Relaxed structures from a DFT study of interstitial Ti in ZrSiO4 (I41/amd)

They can include metastable forms and reference structures, such as a clean host or a free molecule. Learned potentials proposed many of the starting structures, and made any amorphous part.

A periodic cell (O168Si42TiZr42, charge -2, atomic moments summing to 1.7 μB), relaxed in r2SCAN:
253
Lattice="-13.2452 0 5.988 -6.6226 -13.2452 0 3.3113 3.3113 14.9701" pbc="T T T"
O -4.521 -8.278 0.312
Si -3.318 -4.96 0.749
O -6.64 -12.8 1.163
O -6.614 -10.364 1.156
O -9.919 -12.811 1.827
O -3.315 -6.182 1.813
O -3.325 -3.738 1.814
Si -6.623 -11.579 2.236
Si -6.615 -4.976 2.241
Zr -3.32 -1.656 2.251
O -5.4 -8.26 2.648
O -7.834 -8.271 2.655
O -5.412 -1.659 2.672
O -1.245 -1.663 2.68
O -12.013 -11.61 3.327
O -7.847 -11.552 3.296
O -7.84 -4.968 3.302
O -5.397 -4.968 3.311
Si -6.615 -8.257 3.727
Zr -9.933 -4.974 3.736
Si -6.63 -1.66 3.746
Zr -9.914 -11.591 3.754
Zr -3.3 -4.953 3.752
O -9.927 -9.498 4.156
O -9.921 -7.069 4.16
O -3.294 -7.03 4.164
O -9.94 -2.887 4.177
O -3.347 -2.865 4.163
O -3.331 -0.434 4.174
O -13.236 -9.515 4.808
O -6.635 -9.463 4.802
O -13.238 -7.079 4.815
O -6.613 -7.036 4.793
O -6.633 -2.883 4.808
O -6.636 -0.44 4.812
O -0.065 -0.363 4.791
Zr -13.235 -11.605 5.242
Zr -6.58 -11.538 5.249
Si -9.919 -8.285 5.236
Zr -13.247 -4.981 5.241
Zr -6.611 -4.962 5.228
Si -3.35 -1.655 5.249
Si -9.942 -1.67 5.263
O -17.773 -11.59 5.648
O -11.15 -4.993 5.648
O -8.705 -4.99 5.635
O -15.333 -11.59 5.653
O -11.15 -11.596 5.67
O -8.716 -11.567 5.657
O -4.538 -4.974 5.667
O -2.111 -4.932 5.654
O -15.324 -8.282 6.305
O -11.144 -8.292 6.297
O -8.7 -8.279 6.304
O -4.517 -8.271 6.288
O -11.171 -1.683 6.319
O -8.713 -1.676 6.313
O -4.577 -1.659 6.312
O -2.151 -1.667 6.327
Si -16.554 -11.612 6.727
Si -9.924 -11.592 6.738
Zr -13.225 -8.288 6.732
Zr -6.604 -8.257 6.726
Si -9.921 -4.998 6.708
Si -3.31 -4.983 6.735
Zr -13.239 -1.658 6.744
Zr -6.659 -1.664 6.751
Zr -0.04 -1.554 6.768
O -13.227 -10.379 7.146
O -13.258 -6.193 7.142
O -6.607 -6.18 7.15
O -6.602 -3.751 7.147
O -6.646 -10.295 7.19
O -13.232 -3.754 7.158
O -6.628 0.429 7.155
O 0.001 0.541 7.16
O -16.554 -10.363 7.775
O -9.928 -10.375 7.811
O -9.913 -6.218 7.771
O -3.289 -6.207 7.801
O -9.908 -3.774 7.758
O -3.326 -3.766 7.815
O -9.943 0.424 7.785
O -3.31 0.431 7.808
Si -13.235 -11.595 8.223
Zr -3.29 -8.368 8.2
Zr -16.542 -8.256 8.221
Zr -9.908 -8.29 8.237
Si -13.246 -4.979 8.227
Si -6.594 -4.964 8.221
Zr -3.34 -1.669 8.235
Si -6.625 -11.522 8.25
Zr -9.969 -1.729 8.345
O -14.442 -8.293 8.65
O -12.008 -8.28 8.626
O -12.071 -1.595 8.645
O -7.819 -8.264 8.66
O -5.379 -8.273 8.652
O -7.856 -1.711 8.666
O -5.427 -1.642 8.681
O -1.276 -1.648 8.702
O -18.64 -11.567 9.277
O -14.463 -11.573 9.273
O -12.018 -11.609 9.292
O -14.485 -4.962 9.27
O -12.028 -5.022 9.285
O -7.806 -4.959 9.288
O -5.377 -4.97 9.295
O -1.228 1.677 9.319
O 1.197 1.701 9.343
Zr -16.546 -11.513 9.684
Si -13.212 -8.291 9.717
Si -6.596 -8.274 9.726
Zr -9.906 -4.959 9.679
Zr -3.288 -4.992 9.708
Si -13.269 -1.597 9.738
Zr -3.314 1.633 9.734
Si -6.654 -1.658 9.75
Si -0.044 -1.653 9.754
O -9.88 -0.415 10.027
O -16.567 -9.428 10.078
O -9.902 -7.117 10.124
O -10.155 -3.022 10.142
O -9.93 -9.538 10.165
O -3.286 -7.059 10.155
O -3.333 -2.898 10.165
O -3.329 -0.451 10.163
O -13.148 -9.508 10.78
O -6.612 -9.489 10.807
O -13.226 -7.104 10.803
O -6.578 -7.061 10.804
O -6.618 -2.874 10.824
O -13.207 -2.823 10.803
O -6.698 -0.428 10.812
O -0.033 -0.442 10.838
Zr -13.254 -11.559 11.224
Si -16.538 -8.264 11.211
Si -9.914 -8.306 11.223
Si -3.299 -8.278 11.217
Zr -13.238 -4.997 11.21
Zr -6.579 -4.966 11.21
Si -3.333 -1.674 11.23
Zr 0.006 1.657 11.231
O -17.793 -11.358 11.627
O -15.234 -11.18 11.618
O -8.622 -5.086 11.627
O -4.504 -4.987 11.646
O -2.066 -4.977 11.648
Si -9.794 -0.533 11.641
O -11.073 -5.263 11.686
O -4.519 1.626 11.66
O -2.081 1.635 11.663
O 2.081 1.66 11.681
Ti -11.32 -3.178 11.929
O -15.315 -8.286 12.275
O -11.115 -8.29 12.319
O -8.691 -8.305 12.297
O -4.515 -8.287 12.3
O -4.547 -1.654 12.307
O -2.108 -1.678 12.302
O -8.736 -1.598 12.344
O -11.163 -1.181 12.323
Si -9.848 1.519 12.63
Zr -13.221 -8.284 12.707
Zr -6.611 -8.281 12.72
Si -9.801 -5.157 12.711
Si -3.288 -4.979 12.716
Zr -0.01 -1.66 12.733
Si -3.304 1.626 12.725
Zr -6.664 -1.657 12.75
O -6.603 -3.758 13.144
O -6.618 -10.372 13.153
O -13.155 -10.349 13.177
O -13.264 -6.214 13.172
O -6.595 -6.2 13.163
O -13.121 -3.752 13.15
O 0.002 0.429 13.167
O -6.676 0.452 13.162
O -9.927 -3.829 13.655
O -16.533 -10.422 13.769
O -9.92 -10.405 13.806
O -3.291 -6.195 13.789
O -3.302 -3.76 13.789
O -3.298 0.412 13.803
O -9.806 -6.272 13.861
O -9.888 0.492 14.004
Zr -9.92 -8.34 14.238
Zr -3.305 -8.289 14.215
Si -13.211 -4.982 14.215
Si -6.605 -4.97 14.219
Zr -9.982 -1.661 14.25
Zr -3.322 -1.668 14.212
Si -6.609 1.671 14.234
Si 0.004 1.655 14.227
O -14.449 -8.307 14.642
O -5.393 -8.282 14.647
O -1.224 -1.663 14.643
O -11.998 -8.27 14.666
O -7.83 -8.308 14.651
O -7.839 -1.707 14.667
O -12.071 -1.629 14.693
O -5.398 -1.646 14.659
O -11.99 -5.003 15.29
O -7.828 -4.952 15.291
O -5.389 -4.969 15.293
O -14.434 -4.933 15.285
O -5.38 1.621 15.3
O -7.8 1.701 15.337
O -1.217 1.659 15.298
O 1.222 1.658 15.297
Si -13.234 -8.285 15.716
Si -6.611 -8.285 15.721
Zr -9.914 -4.999 15.726
Zr -3.297 -4.971 15.708
Si -6.623 -1.666 15.725
Zr -3.307 1.631 15.726
Zr -9.93 1.652 15.72
O -16.549 -9.495 16.137
O -9.962 -2.921 16.149
O -3.308 -2.881 16.134
O -3.3 -0.446 16.141
O -9.925 -9.52 16.156
O -9.919 -7.074 16.173
O -9.961 -0.452 16.221
O -13.217 -9.496 16.803
O -13.249 -7.061 16.787
O -6.624 -7.056 16.78
O -13.257 -2.882 16.806
O -6.601 -2.884 16.8
O -6.634 -0.447 16.801
Si -9.921 -8.299 17.23
Zr -13.232 -4.971 17.213
Zr -6.609 -4.971 17.216
Si -9.95 -1.699 17.23
Zr -6.627 1.65 17.226
O -11.144 -4.99 17.642
O -8.706 -4.979 17.637
O -4.535 1.645 17.643
O -8.704 1.654 17.664
O -15.327 -8.293 18.283
O -11.146 -8.294 18.292
O -11.163 -1.712 18.312
O -8.72 -1.714 18.294
Zr -13.238 -8.29 18.712
Si -9.924 -4.984 18.712
Si -9.933 1.642 18.719
O -13.233 -6.195 19.132
O -13.234 -3.757 19.136
O -6.626 2.865 19.154
O -9.938 0.417 19.784
O -9.928 2.864 19.793
Si -13.231 -4.976 20.204
O -12.03 -1.652 20.641

A periodic cell (O168Si42TiZr42, charge -1, atomic moments summing to 0.9 μB), relaxed in r2SCAN:
253
Lattice="-13.2452 0 5.988 -6.6226 -13.2452 0 3.3113 3.3113 14.9701" pbc="T T T"
O -4.528 -8.273 0.309
Si -3.318 -4.954 0.744
O -6.643 -12.796 1.162
O -6.623 -10.358 1.153
O -9.927 -12.802 1.823
O -3.322 -6.176 1.808
O -3.326 -3.733 1.812
Si -6.63 -11.574 2.232
Si -6.619 -4.969 2.238
Zr -3.326 -1.647 2.244
O -5.406 -8.255 2.647
O -7.84 -8.264 2.655
O -5.415 -1.654 2.669
O -1.252 -1.646 2.676
O -12.02 -11.608 3.326
O -7.849 -11.553 3.3
O -7.84 -4.963 3.304
O -5.401 -4.962 3.308
Zr -9.922 -11.587 3.748
Si -6.62 -8.251 3.726
Zr -9.928 -4.964 3.744
Zr -3.312 -4.949 3.744
Si -6.633 -1.657 3.744
O -9.929 -9.494 4.156
O -9.925 -7.062 4.161
O -3.3 -7.026 4.162
O -9.943 -2.878 4.179
O -3.346 -2.861 4.162
O -3.335 -0.429 4.171
O -13.243 -9.514 4.811
O -6.641 -9.459 4.801
O -13.241 -7.075 4.815
O -6.617 -7.032 4.795
O -6.634 -2.878 4.808
O -6.637 -0.438 4.813
O -0.041 -0.369 4.801
Zr -13.243 -11.604 5.243
Zr -6.587 -11.528 5.244
Si -9.924 -8.28 5.235
Zr -13.247 -4.977 5.244
Zr -6.616 -4.956 5.229
Si -3.352 -1.649 5.244
Si -9.946 -1.661 5.262
O -17.778 -11.585 5.648
O -8.708 -4.979 5.64
O -15.338 -11.587 5.653
O -11.153 -11.593 5.668
O -8.716 -11.569 5.657
O -11.153 -4.981 5.655
O -4.544 -4.969 5.664
O -2.116 -4.925 5.651
O -15.331 -8.277 6.302
O -11.148 -8.289 6.297
O -8.706 -8.275 6.305
O -4.522 -8.27 6.289
O -11.172 -1.672 6.323
O -8.721 -1.666 6.319
O -4.573 -1.656 6.314
O -2.147 -1.65 6.322
Si -16.56 -11.605 6.725
Si -9.927 -11.591 6.735
Zr -13.234 -8.289 6.729
Zr -6.61 -8.254 6.726
Si -9.925 -4.984 6.712
Si -3.317 -4.975 6.732
Zr -13.249 -1.651 6.736
Zr -6.66 -1.661 6.747
Zr -0.052 -1.545 6.761
O -13.23 -10.379 7.148
O -13.262 -6.191 7.136
O -6.652 -10.299 7.183
O -6.616 -6.176 7.153
O -13.241 -3.749 7.158
O -6.611 -3.745 7.151
O -6.633 0.428 7.156
O 0.009 0.533 7.164
O -16.559 -10.361 7.778
O -9.932 -10.374 7.81
O -9.917 -6.209 7.774
O -3.294 -6.2 7.797
O -9.913 -3.766 7.774
O -3.328 -3.754 7.808
O -9.946 0.429 7.789
O -3.311 0.433 7.807
Si -13.239 -11.596 8.223
Si -6.626 -11.52 8.249
Zr -3.296 -8.359 8.195
Zr -16.549 -8.252 8.215
Zr -9.914 -8.293 8.231
Si -13.255 -4.979 8.218
Si -6.602 -4.959 8.224
Zr -3.339 -1.66 8.234
Zr -9.975 -1.705 8.324
O -14.449 -8.297 8.643
O -12.013 -8.279 8.626
O -12.074 -1.597 8.644
O -7.826 -8.26 8.658
O -5.384 -8.268 8.65
O -7.869 -1.709 8.674
O -1.242 -1.651 8.681
O -5.43 -1.638 8.676
O -18.647 -11.564 9.276
O -14.468 -11.575 9.274
O -12.022 -11.608 9.293
O -14.492 -4.972 9.266
O -12.038 -5.028 9.28
O -7.817 -4.953 9.294
O -5.384 -4.961 9.296
O -1.228 1.679 9.316
O 1.2 1.708 9.338
Zr -16.553 -11.505 9.682
Si -13.221 -8.299 9.71
Si -6.602 -8.268 9.724
Zr -9.909 -4.984 9.669
Zr -3.291 -4.982 9.703
Si -6.656 -1.654 9.746
Si -0.014 -1.658 9.742
Si -13.277 -1.588 9.729
Zr -3.316 1.641 9.732
O -9.9 -0.422 10.042
O -16.573 -9.428 10.077
O -9.903 -7.108 10.12
O -3.288 -7.049 10.148
O -9.936 -9.529 10.165
O -10.198 -3.027 10.151
O -3.327 -2.886 10.155
O -3.319 -0.446 10.153
O -13.156 -9.509 10.781
O -6.619 -9.482 10.805
O -13.243 -7.111 10.797
O -6.592 -7.051 10.801
O -6.621 -2.868 10.823
O -13.239 -2.825 10.793
O -6.694 -0.425 10.81
O -0.003 -0.438 10.815
Zr -13.259 -11.558 11.223
Si -16.547 -8.261 11.207
Si -9.921 -8.297 11.22
Si -3.303 -8.265 11.215
Zr -13.264 -5.022 11.178
Zr -6.587 -4.961 11.216
Si -3.323 -1.665 11.224
Zr 0.001 1.664 11.228
O -17.803 -11.358 11.626
O -15.249 -11.206 11.615
O -8.646 -5.047 11.642
O -4.513 -4.973 11.643
O -2.074 -4.967 11.638
O -11.09 -5.26 11.667
Si -9.805 -0.546 11.655
O -4.526 1.631 11.654
O -2.085 1.642 11.658
O 2.085 1.66 11.67
Ti -11.363 -3.188 11.791
O -15.324 -8.286 12.273
O -11.124 -8.267 12.315
O -8.702 -8.283 12.298
O -4.521 -8.275 12.293
O -2.099 -1.666 12.294
O -4.54 -1.643 12.299
O -8.721 -1.574 12.369
O -11.142 -1.256 12.374
Si -9.868 1.516 12.63
Zr -13.233 -8.285 12.708
Zr -6.613 -8.274 12.719
Si -9.838 -5.111 12.712
Si -3.295 -4.969 12.711
Zr -0.006 -1.653 12.727
Zr -6.646 -1.646 12.738
Si -3.309 1.639 12.72
O -6.624 -10.365 13.148
O -13.091 -3.752 13.105
O -6.613 -3.741 13.148
O -13.166 -10.346 13.173
O -13.273 -6.206 13.158
O -6.61 -6.186 13.159
O -0.001 0.436 13.155
O -6.679 0.455 13.159
O -10.068 -3.714 13.556
O -16.538 -10.43 13.771
O -9.928 -10.387 13.796
O -3.299 -6.185 13.784
O -3.306 -3.749 13.783
O -3.303 0.426 13.799
O -9.82 -6.209 13.876
O -9.917 0.483 14.017
Zr -9.924 -8.321 14.231
Zr -3.309 -8.281 14.211
Si -13.206 -4.971 14.197
Si -6.62 -4.958 14.218
Zr -3.315 -1.657 14.211
Si -6.614 1.675 14.232
Si -0.001 1.66 14.22
Zr -9.924 -1.609 14.309
O -14.453 -8.302 14.637
O -7.839 -8.292 14.647
O -5.401 -8.274 14.642
O -1.224 -1.653 14.638
O -5.401 -1.639 14.65
O -12.005 -8.257 14.658
O -12.029 -1.67 14.678
O -7.838 -1.685 14.686
O -11.992 -4.99 15.283
O -5.406 -4.965 15.294
O -14.433 -4.907 15.261
O -7.855 -4.918 15.278
O -5.387 1.632 15.297
O -7.811 1.697 15.33
O -1.223 1.664 15.292
O 1.216 1.66 15.293
Si -13.239 -8.277 15.712
Si -6.619 -8.276 15.717
Zr -3.306 -4.965 15.703
Si -6.607 -1.655 15.735
Zr -3.313 1.64 15.72
Zr -9.931 1.679 15.729
Zr -9.928 -5.01 15.756
O -16.553 -9.483 16.132
O -9.93 -9.511 16.146
O -9.936 -2.912 16.134
O -3.313 -2.873 16.131
O -3.304 -0.439 16.138
O -9.925 -7.073 16.173
O -9.928 -0.462 16.217
O -13.222 -9.489 16.797
O -13.255 -7.05 16.779
O -6.634 -7.046 16.776
O -13.249 -2.879 16.801
O -6.596 -2.877 16.801
O -6.624 -0.437 16.805
Si -9.928 -8.301 17.23
Zr -13.243 -4.965 17.209
Zr -6.611 -4.964 17.217
Si -9.934 -1.705 17.241
Zr -6.627 1.66 17.226
O -11.147 -4.982 17.642
O -8.713 -4.98 17.64
O -4.537 1.651 17.64
O -8.709 1.662 17.659
O -15.332 -8.284 18.28
O -11.152 -8.292 18.29
O -11.156 -1.71 18.304
O -8.711 -1.714 18.301
Zr -13.244 -8.284 18.711
Si -9.929 -4.981 18.719
Si -9.936 1.649 18.719
O -13.239 -6.187 19.127
O -13.241 -3.749 19.131
O -6.629 2.872 19.152
O -9.939 0.421 19.78
O -9.934 2.87 19.791
Si -13.238 -4.969 20.201
O -12.031 -1.646 20.634

A periodic cell (O168Si42TiZr42, charge +1, atomic moments summing to 0.9 μB), relaxed in r2SCAN:
253
Lattice="-13.2452 0 5.988 -6.6226 -13.2452 0 3.3113 3.3113 14.9701" pbc="T T T"
O -4.532 -8.279 0.331
Si -3.312 -4.954 0.745
O -6.729 -10.318 1.149
O -6.978 -12.762 1.203
O -9.94 -12.794 1.825
O -3.306 -6.172 1.819
O -3.325 -3.74 1.821
Si -6.799 -11.494 2.236
Zr -3.346 -1.652 2.24
Si -6.625 -4.953 2.253
O -7.845 -8.273 2.68
O -5.404 -8.278 2.662
O -1.259 -1.707 2.685
O -5.419 -1.642 2.671
O -12.032 -11.585 3.311
O -7.844 -4.961 3.324
O -5.404 -4.968 3.322
O -7.867 -11.475 3.413
Si -6.617 -8.282 3.744
Zr -9.935 -4.976 3.747
Zr -3.312 -4.953 3.747
Si -6.631 -1.655 3.748
Zr -9.969 -11.583 3.757
O -9.951 -9.503 4.166
O -9.937 -7.065 4.168
O -3.315 -7.051 4.168
O -9.954 -2.874 4.169
O -3.327 -2.87 4.168
O -3.307 -0.426 4.169
O -13.232 -9.506 4.807
O -6.569 -9.523 4.797
O -13.246 -7.068 4.811
O -6.622 -7.07 4.823
O -6.606 -2.876 4.816
O -6.627 -0.429 4.815
O -0.02 -0.417 4.79
Zr -13.214 -11.589 5.223
Si -9.936 -8.286 5.24
Zr -13.244 -4.988 5.234
Zr -6.619 -4.967 5.242
Si -9.899 -1.664 5.242
Si -3.302 -1.651 5.237
Zr -6.656 -11.594 5.292
O -15.315 -11.477 5.569
O -11.15 -11.59 5.67
O -8.719 -11.597 5.697
O -11.151 -4.99 5.659
O -8.712 -4.979 5.664
O -4.528 -4.972 5.666
O -2.089 -4.963 5.663
O -17.811 -11.739 5.949
O -15.337 -8.279 6.301
O -11.152 -8.292 6.315
O -8.706 -8.304 6.301
O -4.534 -8.265 6.319
O -8.674 -1.71 6.298
O -2.074 -1.656 6.301
O -11.134 -1.636 6.319
O -4.515 -1.646 6.313
Si -16.382 -11.496 6.747
Zr -13.243 -8.287 6.734
Zr -6.621 -8.271 6.741
Si -9.933 -5.004 6.734
Si -3.308 -4.969 6.737
Zr -13.361 -1.742 6.7
Zr -6.587 -1.661 6.744
Si -9.941 -11.599 6.757
O -13.238 -3.804 7.147
O -13.253 -10.378 7.161
O -6.624 -10.378 7.163
O -13.247 -6.221 7.164
O -6.623 -6.19 7.164
O -6.605 -3.753 7.161
O -6.62 0.442 7.157
O 0.004 0.438 7.164
Ti -11.59 0.069 7.486
O -9.94 -10.378 7.82
O -16.455 -10.32 7.834
O -9.929 -6.225 7.802
O -3.308 -6.187 7.814
O -9.94 -3.805 7.822
O -3.302 -3.75 7.81
O -3.311 0.426 7.819
O -9.58 0.481 7.779
Si -13.221 -11.592 8.239
Zr -9.936 -8.293 8.236
Zr -3.314 -8.273 8.238
Zr -16.551 -8.233 8.239
Si -13.244 -5.002 8.235
Si -6.617 -4.969 8.237
Zr -3.284 -1.663 8.236
Si 0 1.653 8.246
Zr -9.818 -1.743 8.27
O -14.467 -8.278 8.663
O -12.026 -8.294 8.66
O -7.84 -8.285 8.654
O -5.4 -8.278 8.664
O -7.753 -1.663 8.659
O -5.345 -1.653 8.669
O -1.201 -1.657 8.654
O -12.044 -1.636 8.652
O -18.616 -11.737 9.021
O -14.421 -11.563 9.344
O -12.005 -11.597 9.306
O -14.465 -4.974 9.305
O -12.027 -4.991 9.309
O -7.837 -4.968 9.308
O -5.398 -4.972 9.309
O -1.22 1.652 9.311
O 1.219 1.659 9.311
Zr -16.476 -11.561 9.747
Si -13.244 -8.283 9.731
Si -6.624 -8.279 9.73
Zr -9.932 -4.987 9.732
Zr -3.309 -4.964 9.733
Si -13.28 -1.662 9.73
Si -6.558 -1.654 9.745
Si 0.015 -1.656 9.731
Zr -3.306 1.647 9.74
O -9.928 -0.429 10.141
O -16.574 -9.491 10.164
O -9.934 -9.506 10.159
O -9.936 -7.068 10.152
O -3.284 -7.058 10.172
O -9.902 -2.889 10.183
O -3.293 -2.879 10.16
O -3.288 -0.439 10.163
O -13.242 -9.498 10.81
O -6.625 -9.497 10.803
O -13.248 -7.062 10.804
O -6.626 -7.06 10.803
O -13.225 -2.873 10.803
O -6.587 -2.872 10.815
O -6.59 -0.432 10.812
O 0.012 -0.436 10.802
Si -16.563 -8.267 11.233
Si -9.944 -8.284 11.225
Si -3.288 -8.278 11.242
Zr -13.242 -4.974 11.224
Zr -6.623 -4.963 11.229
Si -3.298 -1.659 11.233
Si -9.925 -1.644 11.227
Zr -6.602 1.658 11.243
Zr -0.005 1.655 11.231
O -17.786 -11.589 11.598
O -11.153 -4.97 11.649
O -2.089 -4.957 11.649
O -15.349 -11.578 11.652
O -8.712 -4.976 11.651
O -4.53 -4.967 11.654
O -4.53 1.654 11.653
O -2.095 1.658 11.657
O 2.087 1.677 11.653
O -15.341 -8.276 12.3
O -11.162 -8.277 12.297
O -8.726 -8.277 12.298
O -4.524 -8.273 12.303
O -4.52 -1.654 12.305
O -2.082 -1.658 12.307
O -11.152 -1.64 12.29
O -8.706 -1.633 12.3
Si -16.585 -11.584 12.713
Zr -13.25 -8.276 12.719
Zr -6.65 -8.272 12.71
Si -9.933 -4.964 12.721
Si -3.308 -4.956 12.72
Zr -13.233 -1.667 12.726
Zr -6.613 -1.655 12.729
Zr 0.003 -1.657 12.725
Si -3.315 1.659 12.729
O -6.653 -10.364 13.143
O -13.247 -6.187 13.147
O -6.629 -6.182 13.145
O -13.24 -3.748 13.147
O -6.628 -3.743 13.149
O -0.031 0.439 13.14
O -13.252 -10.368 13.153
O -6.63 0.44 13.152
O -16.589 -10.365 13.786
O -9.956 -10.365 13.793
O -9.938 -6.181 13.795
O -3.298 -6.18 13.79
O -9.932 -3.74 13.789
O -3.308 -3.741 13.798
O -9.961 0.443 13.784
O -3.325 0.439 13.798
Zr -9.946 -8.274 14.213
Zr -3.396 -8.25 14.207
Si -13.243 -4.968 14.22
Si -6.627 -4.962 14.219
Zr -9.926 -1.651 14.217
Zr -3.309 -1.642 14.221
Si -6.638 1.657 14.224
Si -0.064 1.659 14.21
O -14.47 -8.282 14.64
O -12.03 -8.277 14.643
O -7.868 -8.279 14.644
O -5.452 -8.246 14.608
O -12.014 -1.655 14.642
O -7.841 -1.651 14.649
O -5.401 -1.652 14.648
O -1.221 -1.653 14.646
O -14.461 -4.969 15.294
O -12.025 -4.968 15.294
O -7.844 -4.965 15.293
O -5.406 -4.954 15.291
O -7.859 1.657 15.293
O -5.423 1.658 15.302
O -1.277 1.664 15.284
O 1.131 1.653 15.295
Si -13.251 -8.281 15.706
Si -6.652 -8.271 15.713
Zr -9.934 -4.96 15.712
Zr -3.318 -4.92 15.714
Si -6.621 -1.654 15.72
Zr -9.942 1.659 15.719
Zr -3.338 1.66 15.721
O -9.938 -9.497 16.133
O -9.93 -7.052 16.133
O -9.933 -2.871 16.138
O -3.314 -2.858 16.147
O -9.932 -0.429 16.144
O -3.317 -0.426 16.149
O -16.534 -9.495 16.155
O -13.254 -9.497 16.789
O -13.249 -7.067 16.789
O -6.621 -7.055 16.788
O -13.238 -2.877 16.789
O -6.62 -2.872 16.794
O -6.625 -0.435 16.794
Si -9.931 -8.275 17.194
Zr -13.249 -4.96 17.21
Zr -6.627 -4.961 17.215
Si -9.933 -1.654 17.213
Zr -6.634 1.644 17.216
O -11.162 -4.983 17.644
O -8.718 -4.965 17.632
O -8.715 1.669 17.649
O -4.547 1.657 17.654
O -15.331 -8.282 18.344
O -11.153 -8.283 18.255
O -11.154 -1.667 18.284
O -8.713 -1.659 18.286
Zr -13.216 -8.284 18.66
Si -9.934 -4.973 18.706
Si -9.94 1.666 18.714
O -13.248 -3.76 19.129
O -13.299 -6.213 19.153
O -6.602 2.892 19.163
O -9.965 0.421 19.757
O -9.938 2.881 19.801
Si -13.254 -4.973 20.207
O -12.028 -1.653 20.629
